Calculated properties

DFT-r2SCAN gives Bi₄ZrSi₅O₁₈ (Pm, #6) a theoretical energy band gap of 4.2 eV.
DFT-HSE06 predicts that Zn₂AlPN₄ (I-4, #82) has a theoretical energy band gap of 4.4 eV.
GW (G₀W₀@r2SCAN) gives CaAl2Si2-type BaMg2As2 (P-3m1) (start: r²SCAN) a theoretical energy band gap of 2.1 eV.
G0W0 with spin-orbit coupling predicts that Ba₈As₅Cl (I-4, #82) has a theoretical energy band gap of 1.9 eV.
When NaInS2 (R-3m) is measured, the band gap is 2.3 eV. evGW0 predicts that NaInS₂ (R-3m, #166) has a theoretical energy band gap of 3.4 eV.
DFT-HSE06 predicts that CaMg2Bi2 (P-3m1) has a theoretical energy band gap of 1.1 eV.
DD-r2SCANH with spin-orbit coupling gives Cs₂TiGe₃O₉ (P6₃/m, #176) a theoretical energy band gap of 6.4 eV.
DFT-HSE06 predicts that PbZn₂GeN₄ (Pmn2₁, #31) has a theoretical energy band gap of 1.0 eV.
DFT-HSE06 predicts that Cs₂Pt₃Se₄ (Fmmm, #69) has a theoretical energy band gap of 2.2 eV.
DFT-HSE06 gives In₂(N₂H₆)F₈·2H₂O (P-1, #2) a theoretical energy band gap of 7.2 eV.
DFT-PBEsol gives Zr₂GaN (P6₃/mmc, #194) a theoretical energy band gap of 0.0 eV.
Experiment gives Tl2Cu2SnS4 (Ibam) a band gap of 1.4 eV (powder). HSEsol predicts that Tl₂Cu₂SnS₄ (Ibam, #72) has a theoretical energy band gap of 1.0 eV.
DFT-r2SCAN gives Cr₂Nb₃O₁₂ (P2₁2₁2, #18) a theoretical energy band gap of 0.3 eV.
DFT-HSE06 gives La₂TaNbO₈ (I-4m2, #119) (spin polarization neglected) a theoretical energy band gap of 6.0 eV.
HSE06 with spin-orbit coupling predicts that HfTeSe (P2₁/m, #11) has a theoretical energy band gap of 0.1 eV.
DFT-r2SCAN gives AlGeTe3 (P-31m) a theoretical energy band gap of 1.4 eV.
DFT-r2SCAN gives Ti4TaC5 (I4/mmm) a theoretical energy band gap of 0.0 eV.
DFT-HSE06 predicts that LuAl3SiC4 (P3m1) has a theoretical energy band gap of 1.4 eV.
DFT-r2SCAN predicts that Rh18Zn11B8 (P4/mbm) has a theoretical energy band gap of 0.0 eV.
DFT-HSE06 gives TmBiO₃ (R3c, #161) (remark: 4f levels left out) a theoretical energy band gap of 4.3 eV.
In experiments on GeS2 (phase not stated), the band gap is 3.4 eV. HSE06+D3 predicts that orthorhombic germanium disulfide has a theoretical energy band gap of 3.6 eV.
DFT-HSE06 gives Dy₃InSe₂ (Immm, #71) (remark: 4f levels left out) a theoretical energy band gap of 0.0 eV.
an optimally tuned hybrid with spin-orbit coupling gives AgZn₂InTe₄ (I-42m, #121) a theoretical energy band gap of 1.5 eV.
DFT-HSE06 gives Ho₄Zr₃O₁₂ (P-1, #2) (remark: 4f levels left out) a theoretical energy band gap of 5.8 eV.